Calculated properties

Crystal  Symmetry  Case  Theory  Remark  Result  measured
SiGe3O8  C2, No. 5  under uniaxial strain of +2% in the [010] direction  PET-OMAD-S (machine-learned potential)  -  ΔE vs. the undeformed cell 0.617 meV atom⁻¹; stress along the uniaxial loading direction (positive for tension) 0.719 GPa  -
alpha-Ti  P6_3/mmc, No. 194  under uniaxial strain of +2.25% in the [0001] direction  PBEsol  without LO-TO splitting  maximum zone-center phonon frequency (no LO-TO splitting) 178 cm^-1  -
tetragonal PbTiO3  P4mm  -  r2SCAN  -  V/N 13.2 Å^3/atom  volume = 12.63 Å³/atom (diffraction)
Cu2CdSnO4 (copper cadmium tin oxide)  P-3m1, No. 164  +1.5% (0001) biaxial strain  r2SCAN  -  DOS within ~0.2 eV of EF 0.351 states/eV per atom; spin polarisation in the vicinity of the Fermi level -66.41 %; maximum local spin moment 0.180 μB; ΔE vs. the undeformed cell 2.613 meV atom⁻¹; mean biaxial stress (tension positive) 1.897 GPa  -
Zn3InGaO6 (zinc indium gallium oxide)  R3m, No. 160  under uniaxial strain of -3% in the [0001] direction  PBE+D3(BJ)  -  electron effective mass 0.18 m₀  unstrained Zn3InGaO6 (R-3m): electron mass = 0.2 m_e (Seebeck coefficient against carrier density)
AlSnTe2 (aluminum tin telluride)  P4/mmm, No. 123  in the InSnTe2 lattice  PBEsol  -  minimum optical phonon frequency ω_min at the Γ point (imaginary modes negative) -40.04 cm^-1  -
MgCdZnO3 (magnesium cadmium zinc oxide)  P2_1, No. 4  -3% (001) biaxial strain  vdW-DF-C09  -  electron effective mass 0.20 m₀  -
InS (indium sulfide)  Fm-3m, No. 225  -  PBEsol  -  E_f -0.46 eV atom⁻¹  InS (Pnnm): formation enthalpy = -133.9 kJ/mol (298 K)
CdZnTe2 (cadmium zinc telluride)  R3m, No. 160  in the HgZnTe2 lattice  r2SCAN  -  calculated minimum direct band gap 1.217 eV  -
NaHZnSiO4  P2_12_12_1, No. 19  +0.75% (100) biaxial strain  PBEsol  doubtful  hole effective mass mh* harmonically averaged over directions 2.092 m₀  -
MgO  Fm-3m  -1.2% biaxial strain in the (111) plane  PBE  without LO-TO splitting  maximum zone-center phonon frequency (no LO-TO splitting) 392 cm^-1  unstrained MgO (rocksalt, Fm-3m): highest zone-centre phonon = 401 cm⁻¹ (powder, IR absorption)
Bi2Ag3SbS6  P-3m1, No. 164  pressure: 3 GPa  LDA  -  V/N 19.8 Å^3/atom  -
Ca2ZrVO6  P4/mmm  -  PBEsol  -  E_f -2.93 eV atom⁻¹  -
In3NSb2  Immm  -  SCAN  -  calculated energy gap 0.00 eV  -
SiO2  C2/c, No. 15  under uniaxial strain of -1.5% in the [001] direction  PBE  -  calculated minimum direct band gap 5.604 eV  unstrained SiO2 (P42/mnm): optical gap = 8.75 eV (single crystal, 290 K, optical absorption threshold)
RuNiF6 (ruthenium nickel fluoride)  -  sheet  PBE  not the ground state  maximum local spin moment 1.670 μB  -